Simulation summary

* D022 vanadium trialuminide (I4/mmm): DFT-LDA heat of formation -0.3 eV/atom [measured: formation enthalpy = -111 kJ/mol (at 298 K, by calorimetry)]
* pyrite-type NiS2 (Pa-3): r2SCAN+rVV10 heat of formation -0.5 eV/atom [measured: formation enthalpy = -131.4 kJ/mol (298 K)]